First-principles data

With LDA, we obtain for monoclinic Ag4CuNiSn2 intermetallic in #6 (remark: doubtful: it includes the strain energy of another functional's geometry) a formation energy from the elements of 0.04 eV per atom.
Calculations on tetragonal cobalt nickel phosphide (CoNiP) in #129 with RPA@r2SCAN (remark: doubtful: it includes the strain energy of another functional's geometry) yield a formation energy from the elements of -0.37 eV per atom.
Calculations on orthorhombic strontium manganese iron oxide (Sr3MnFeO7) in #65 with r2SCAN+rVV10 (remark: doubtful: it includes the strain energy of another functional's geometry) yield a formation energy from the elements of -2.64 eV per atom.
Calculations on α-UB2C with PET-OMat-S (machine-learned potential) yield a formation energy from the elements of -0.45 eV per atom.
With SevenNet-l3i5 (machine-learned potential), we obtain for monoclinic HfNb2Si3Ge3 in #5 a formation energy from the elements of -0.45 eV per atom.
With r2SCAN, we obtain for Sr2Pd3Ag4 in Fmmm (remark: doubtful: it includes the strain energy of another functional's geometry) a formation energy from the elements of -0.37 eV per atom.
Calculations on cubic Ni3Sn intermetallic in #225 with LDA yield a formation energy from the elements of -0.18 eV per atom. In experiments on Ni3Sn (P63/mmc), the formation enthalpy is -0.243 eV per atom.
With PBEsol, we obtain for AgAuGa2Se4 in Ama2 a formation energy from the elements of -0.30 eV per atom.
Calculations on Ti4S5Te3 in P3m1 with rev-vdW-DF2 yield a formation energy from the elements of -1.16 eV per atom.
Calculations on cubic magnesium titanium fluoride (MgTiF6) in #225 with r2SCAN yield a formation energy from the elements of -3.78 eV per atom.
Calculations on 1T''-VTe2 in C2/m with SevenNet-0 (machine-learned potential) (remark: doubtful: it includes the strain energy of another functional's geometry) yield a formation energy from the elements of -0.35 eV per atom.
With PBEsol, we obtain for trigonal Ca2PdAu3Cd2 intermetallic in #156 a formation energy from the elements of -0.57 eV per atom.